## RuNi2Ga (No. 123)
PBEsol results
DOS within ~0.2 eV of E_F: 1.272 states/eV per atom
average Fermi velocity: 2.486 10⁵ m/s
near-E_F spin polarization: -2.57 %
maximum local spin moment: 0.078 μ_B

## body-centered cubic elemental silver, 10 GPa
EAM (force field) results
V/N: 15.8 Å^3/atom
measured: Ag (Fm-3m) at ambient pressure: volume = 16.87 Å³/atom (diffraction)

## Au2Ag2Ga (No. 127), [110] axis strained uniaxially by -3%
r²SCAN results
remark: doubtful: two programs disagree under PBEsol
uniaxial normal stress (compression negative): -2.406 GPa

## C8H20AsLiO4 (C2/c), at 6 GPa
LC-ωPBE results
calculated band gap E_g: 6.38 eV

## alpha-NbO2 (I41/a), at 3 GPa
PET-MAD-S 1.6 (machine-learned potential) results
V/N: 11.6 Å^3/atom
measured: NbO2 (I41/a) at ambient pressure: volume = 11.72 Å³/atom (diffraction)

## La5Sc3Sb8 (No. 166)
PET-OMAD-S+D3(BJ) (machine-learned potential) results
K_0: 59 GPa

## C18H14O2Se2 (P-1), +1.5% biaxial strain in the (010) plane
r2SCAN+rVV10+SOC results
remark: doubtful
m_h* (harmonic average over directions): 1.682 mₑ

## MnP-type SnPd
PBEsol results
theoretical density: 9.861 g/cc
avg. NN distance r_NN: 2.657 Å
unit-cell parameter a: 6.152 Å
lattice constant b: 3.903 Å
length of lattice vector c: 6.315 Å
average of the 7 shortest interatomic distances from the Sn site: 2.800 Å
measured: a = 6.13, b = 3.87, c = 6.32 Å (diffraction, on the paper's own axes)